1. orthorhombic PbHgS (Cmme, orthorhombic): r2SCAN+rVV10 density 9.24 g/cm³, energy above competing phases 51 meV/atom, cohesive energy 2.70 eV/atom, states at Fermi level 0.09 per eV per atom
2. orthorhombic Na3CuO2 (Ibam, orthorhombic): r2SCAN (remark: without LO-TO splitting) highest zone-center phonon frequency 534 cm⁻¹
3. CdZn3O4 (P-43m): AMSET without the carriers' screening of phonons (r2SCAN's bands fitted to HSE06's, with spin-orbit coupling) mobility of electrons at 900 K by AMSET 35 cm²/(V s), peak power factor with electrons at 900 K by AMSET 4.1 μW/(cm K²), Seebeck coefficient with 10¹⁹ electrons per cm³ at 900 K by AMSET -247 μV/K, peak figure of merit with electrons at 900 K for an assumed lattice 0.28, mobility of electrons at 900 K by AMSET along the second-best axis 35 cm²/(V s), rate at which polar phonons scatter electrons in the pure crystal at 900 K 177.7 per ps
4. tetragonal HfCo2B2 (I4/mmm, tetragonal): r2SCAN volume 10.0 Å³ per atom
5. cubic indium oxide: r2SCANh (remark: without LO-TO splitting) highest zone-center phonon frequency 633 cm⁻¹ [measured: highest zone-centre phonon 636.2 cm⁻¹ (cubic bixbyite, single crystal, 10 K, Raman spectroscopy)]
6. hexagonal SrAs2O6 (P6_3/mcm, hexagonal): HSE06 calculated band gap 5.69 eV
7. Lu2S3 (R-3c): r2SCAN, averaged at 300 K, over all directions mean hole mass 1.03 mₑ
8. rhombohedral TlLuTe2 (R-3m, rhombohedral): MPB, on r2SCAN+rVV10 with the gap of HSE06 least pitch of two waveguides at 1310 nm 1013 nm
9. ScPdGe (P-62m): r2SCAN formation energy -0.97 eV per atom
10. tetragonal Ti4TaC4 (I4/m, tetragonal), (3 1 0)-oriented surface: r2SCAN work function 4.06 eV
11. orthorhombic Zr2CuGeSi3 (Cmcm, orthorhombic): r2SCAN net magnetic moment 0.00 μB per atom
12. Ga5SnSb3Te (P1), (03-1) surface: r2SCAN+rVV10 surface energy 0.67 J/m²